Simulation summary

formula  space group  system  functional  remark  maximum zone-center phonon frequency (no LO-TO splitting) [cm^-1]  expt.
Ca4Ni4Ga  C2/m  -  DFT-PBEsol  without LO-TO splitting  246  -
TiPt2S2Se4  P3m1, No. 156  -  GFN1-xTB (tight binding)  doubtful: it relaxed to a cell whose proportions differ from the given one's by over 8%; without LO-TO splitting  272  -
SrPb2Te3  P-3m1  -  HSE12  without LO-TO splitting  139  -
SrPdCl6  R-3, No. 148  -  DFT-PBEsol  without LO-TO splitting  335  -
In4Al2SbAs5  P3m1, No. 156  -  DFT-PBEsol  without LO-TO splitting  341  -
FeNiAl2  P4/mmm, No. 123  -  DFT-HSE06  without LO-TO splitting  428  -
CaHgAs  C2/m, No. 12  -  PBEsol+D3  without LO-TO splitting  221  -
Ti5Mo4  P-3m1  -  DFT-PBEsol  without LO-TO splitting  253  -
ZnSe (zinc(II) selenide)  P63mc, No. 186  -0.8% uniaxial strain along [11-20]  DFT-PBEsol  without LO-TO splitting  246  unstrained ZnSe (zinc blende, F-43m): highest zone-centre phonon = 205 cm⁻¹ (powder, 300 K, Raman scattering)
NiLi6  R-3m, No. 166  -  PET-OMat-S (machine-learned potential)  without LO-TO splitting  393  -
Cd3Hg3Se5Te  P3m1, No. 156  -  DFT-PBEsol  without LO-TO splitting  188  -
LuZnPO  R-3m  -  DFT-PBEsol  without LO-TO splitting  477  -
In2Ga3P4Sb  R3m, No. 160  -  BEEF-vdW  without LO-TO splitting  345  -
Sc2ZnAl  P4/mmm  -  MACE-MPA-0 (machine-learned potential)  without LO-TO splitting  264  -
InV4Cu3O12  Im-3  -  PET-OMat-S (machine-learned potential)  without LO-TO splitting  676  -
TiCuB  R-3m, No. 166  -  PET-OMat-S (machine-learned potential)  without LO-TO splitting  956  -